Simulation summary

With PBEsol, we obtain for tetragonal LaPtGe₂Sn in I4mm (remark: without LO-TO splitting) a top zone-centre optical mode of 230 cm⁻¹.
With PBEsol, we obtain for monoclinic CoAuBi₃ in P2₁/m (+2% biaxial strain in the (001) plane) (remark: without LO-TO splitting) a top zone-centre optical mode of 226 cm⁻¹.
Calculations on rhombohedral magnesium cyanamide (MgCN₂) in R3̄m with PET-OMAD-S (machine-learned potential) (remark: without LO-TO splitting) yield a top zone-centre optical mode of 2123 cm⁻¹.
With PET-OMat-S (machine-learned potential), we obtain for Sr4ZnCdAs4 in Cm (remark: without LO-TO splitting) a top zone-centre optical mode of 178 cm⁻¹.
Calculations on rhombohedral Cs₂AuH in R3̄m with WC (remark: without LO-TO splitting) yield a top zone-centre optical mode of 529 cm⁻¹.
With PET-OMAD-S (machine-learned potential), we obtain for trigonal Ga₃Al₂BAs₆ in P3m1 (-0.8% biaxial strain in the (0001) plane) (remark: without LO-TO splitting) a top zone-centre optical mode of 619 cm⁻¹.
Calculations on stannite-type CZTS (+2.25% uniaxial strain along [100]) with PBEsol (remark: without LO-TO splitting) yield a top zone-centre optical mode of 340 cm⁻¹. Measurements on unstrained Cu2ZnSnS4 (I-4) find a highest zone-centre phonon of 352 cm⁻¹ (single crystal, polarised Raman scattering).
With SevenNet-l3i5 (machine-learned potential), we obtain for MoIr in P4/mmm (remark: without LO-TO splitting) a top zone-centre optical mode of 196 cm⁻¹.
Calculations on hexagonal Fr₆Se₂IBr in P6̄m2 (+1% biaxial strain in the (0001) plane) with PBEsol (remark: without LO-TO splitting) yield a top zone-centre optical mode of 139 cm⁻¹.
With PBEsol, we obtain for ZnAlAsSe in R3m (remark: without LO-TO splitting) a top zone-centre optical mode of 365 cm⁻¹.
Calculations on tetragonal ScHfCuZn in P4mm with PBEsol (remark: without LO-TO splitting) yield a top zone-centre optical mode of 213 cm⁻¹.
With r2SCAN, we obtain for orthorhombic Rb₂K₃AgO₂Te in Pmm2 (remark: without LO-TO splitting) a top zone-centre optical mode of 535 cm⁻¹.
Calculations on SiC in P3m1 with LDA (remark: without LO-TO splitting) yield a top zone-centre optical mode of 932 cm⁻¹. In the lab, SiC (3C (zinc blende), F-43m) shows a highest zone-centre phonon of 797.5 cm⁻¹ (292 K, FTIR reflectance).
With r²SCAN+D3(BJ)-ATM, we obtain for Ca3AsF3 in P21/m (remark: without LO-TO splitting) a top zone-centre optical mode of 473 cm⁻¹.
With PBEsol+D3(BJ), we obtain for Cs2ZnCl4 in I4/mmm (remark: without LO-TO splitting) a top zone-centre optical mode of 227 cm⁻¹.
Calculations on orthorhombic CoNiAgIr in Pmm2 (+0.5% uniaxial strain along [010]) with SevenNet-l3i5 (machine-learned potential) (remark: without LO-TO splitting) yield a top zone-centre optical mode of 262 cm⁻¹.
With PBEsol, we obtain for Ti2HfC3 in Immm (remark: without LO-TO splitting) a top zone-centre optical mode of 680 cm⁻¹.
With PET-MAD-S 1.6+D3(BJ) (machine-learned potential), we obtain for trigonal Cr₂S₃Se in P3m1 (at 2 GPa) (remark: without LO-TO splitting) a top zone-centre optical mode of 512 cm⁻¹.
Calculations on orthorhombic Be₂Hg₂STe₃ in Pmm2 with PBEsol (remark: without LO-TO splitting) yield a top zone-centre optical mode of 485 cm⁻¹.
With PET-OMat-S (machine-learned potential), we obtain for tetragonal Pd₈Ga in I4/mmm (remark: without LO-TO splitting) a top zone-centre optical mode of 197 cm⁻¹.
Calculations on delafossite silver indium oxide (+2.4% uniaxial strain along [1-100], other dimensions held) with HSEsol (remark: without LO-TO splitting) yield a top zone-centre optical mode of 621 cm⁻¹. In the lab, unstrained AgInO2 (3-layer polytype, R-3m) shows a highest zone-centre phonon of 614 cm⁻¹ (powder, Raman).
With r2SCAN, we obtain for Ti2Ag in I4/mmm (-1.5% uniaxial strain along [001], other dimensions held) (remark: without LO-TO splitting) a top zone-centre optical mode of 303 cm⁻¹.
Calculations on chalcopyrite cadmium silicon arsenide with MACE-MPA-0 (machine-learned potential) (remark: without LO-TO splitting) yield a top zone-centre optical mode of 340 cm⁻¹.
With PET-MAD-S 1.6 (machine-learned potential), we obtain for tetragonal Zr₂GeSnO₈ in I4̄ (remark: without LO-TO splitting) a top zone-centre optical mode of 758 cm⁻¹.